According to PBEsol, chalcopyrite ZnGeP₂ (space group I4̄2d, tetragonal) has a bulk modulus of 83 GPa. Measurements on it find a bulk modulus of 79 GPa (energy-dispersive x-ray diffraction in a diamond anvil cell).
At the PBEsol level, rutile GeO₂ (space group P4₂/mnm, tetragonal) shows a bulk modulus of 229 GPa. Experiment gives it a bulk modulus of 258 GPa (rutile, K' fixed at 7).
According to PET-MAD-S 1.6 (machine-learned potential), ZrTiHf₂N₄ (space group I4̄m2, tetragonal) has a bulk modulus of 225 GPa.
According to PBEsol, periclase (MgO) has a bulk modulus of 161 GPa. When it is measured, the bulk modulus is 167 GPa (rock-salt, extrapolated to the athermal limit).
At the PBE level, LiLa (space group P4/mmm, tetragonal) shows a bulk modulus of 23 GPa.
At the PBEsol level, NaYSe₂ (space group R3̄m, rhombohedral) (biaxially strained by -2.4% in the (0001) plane) shows a bulk modulus of 47 GPa.
At the PBEsol level, InGaAlN3 (space group P3m1) shows a bulk modulus of 169 GPa.
According to PBEsol, zinc-blende CdTe (space group F4̄3m, cubic) (at 1.5 GPa) has a bulk modulus of 48 GPa. Experiment gives CdTe (F-43m) at ambient pressure a bulk modulus of 42.1 GPa.
According to PBEsol, GeCoSi (space group F4̄3m, cubic) has a bulk modulus of 156 GPa.
At the PBEsol level, NaCl-type SrSe shows a bulk modulus of 45 GPa. Measurements on it find a bulk modulus of 45 GPa (powder, high-pressure X-ray diffraction).
At the PET-OMAD-S (machine-learned potential) level, PbSb₂O₆ (space group P3̄1m, trigonal) shows a bulk modulus of 97 GPa.
At the PBEsol level, GaBP₂ (space group P3m1, trigonal) shows a bulk modulus of 111 GPa.
At the PET-OMAD-S (machine-learned potential) level, Al₃P₂As (space group P3m1, trigonal) shows a bulk modulus of 78 GPa.
According to PET-OMAD-S (machine-learned potential), CaCu₅ (space group P6/mmm, hexagonal) has a bulk modulus of 98 GPa.
According to PET-OMAD-S (machine-learned potential), InAl₃N₂As₂ (space group P4̄m2, tetragonal) has a bulk modulus of 108 GPa.
According to PBEsol, CaZn₅ (space group P6/mmm, hexagonal) has a bulk modulus of 73 GPa.
At the PBEsol level, vacancy-ordered double perovskite Cs₂SnCl₆ shows a bulk modulus of 11 GPa.
According to PBEsol, Mg2SeS (space group P4/mmm) has a bulk modulus of 71 GPa.
At the PBEsol level, W₅Mo₃ (space group R32, rhombohedral) shows a bulk modulus of 300 GPa.
According to PBEsol, Sc3BSn (space group Pm-3m) has a bulk modulus of 89 GPa.
At the PET-MAD-S 1.6+D3(BJ) (machine-learned potential) level, GePbC₂ (space group P4̄m2, tetragonal) shows a bulk modulus of 131 GPa.
According to PBEsol, AlBAs₂ (space group R3m, rhombohedral) (biaxially strained by +1.6% in the (0001) plane) has a bulk modulus of 82 GPa.
At the PET-OMAD-S+D3(BJ) (machine-learned potential) level, MgGeN2 (space group I-42d) shows a bulk modulus of 158 GPa.
According to PBEsol, hexagonal Ag2O (space group P-3m1) has a bulk modulus of 125 GPa.